Zr3S3Se2Te [#156] (-0.8% equibiaxial strain in (0001)) was studied in vdW-DF-C09, where its density of states N(E) averaged over approximately EF ± 0.2 eV equals 0.201 states/eV per atom.

Within PBEsol, Ru3Rh2Co7 [#156] is found to have a mean atomic volume of 11.8 A^3/atom.

ordered Mg0.25Zn0.75Co [#123] was studied in PBEsol+SOC, where its magnetic moment equals 0.65 μB/atom.

Al3B2Sb5 [#119] was studied in PET-OMat-S (machine-learned potential), where its mean atomic volume equals 25.1 A^3/atom.

PbSiTeO6 [#188] was studied in mBEEF, where its hole effective mass (harmonic mean over directions) equals 0.708 m0.

WCo7 [Fm-3m] (-1% biaxial strain in the (001) plane) was studied in LDA, where its strain-induced change in total energy equals 2.063 meV/atom and its average in-plane stress (σxx + σyy)/2 (tensile > 0) equals -3.331 GPa.

Cu3AsS4 [#121] was studied in HSE06, where its calculated minimum vertical band gap equals 0.940 eV. Measurements on it find a band gap of 1.2 eV.

K2MoOCl5 [I4mm] (-3% uniaxial strain along [100]) was studied in r2SCAN, where its mean atomic volume equals 25.3 A^3/atom. Measurements on unstrained K2MoOCl5 (Pnma) find a volume of 25.21 Å³/atom (diffraction).

W2CrTe4Se2 [#156] (ferromagnetic (0001) sheets with alternating magnetization) was studied in BEEF-vdW, where its density of states N(E) averaged over approximately EF ± 0.4 eV equals 0.376 states/eV per atom and its largest atomic spin magnetic moment equals 2.484 μB.

ordered In0.8Ga0.2N [#82] was studied in r2SCAN, where its mean atomic volume equals 14.7 A^3/atom.

Within HSE06, MoPt2S4Te2 [#12] is found to have a calculated energy band gap of 0.60 eV.

SnSi5 [#21] was studied in r2SCAN, where its D_calc equals 3.228 g/cm^3, its average nearest-neighbor distance equals 2.403 Å, its lattice parameter a equals 5.617 Å, its cell length b equals 16.85 Å, its lattice parameter c equals 5.635 Å and its average distance from the Sn site to its 4 nearest neighbors equals 2.549 Å.

Within LDA, tetragonal AgInSe2 is found to have a mean atomic volume of 27.2 A^3/atom. Measurements on AgInSe2 (I-42d) find a volume of 27.27 Å³/atom (diffraction).

Within r2SCAN+rVV10, GeBiSbTe4 [#8] is found to have a calculated minimum vertical band gap of 0.393 eV. In experiments on GeBiSbTe4 (trigonal, R-3m), the band gap is 0.2 eV.

Within r2SCAN, Ir3Pt2Al5 [#123] (-2% equibiaxial strain in (001)) is found to have a mean atomic volume of 13.7 A^3/atom.

NbTa4Mo [C2/m] (on the lattice of NbW4Mo) was studied in PBEsol, where its density of states N(E) averaged over approximately EF ± 0.2 eV equals 0.971 states/eV per atom, its Hill-averaged shear modulus GH equals 78.51 GPa, its isotropic Young's modulus in the Voigt–Reuss–Hill (VRH) scheme equals 215.8 GPa, its Poisson's ratio (Voigt–Reuss–Hill average) equals 0.374, its longitudinal wave speed cL in a polycrystal equals 4.951 km/s and its isotropic aggregate VS equals 2.221 km/s.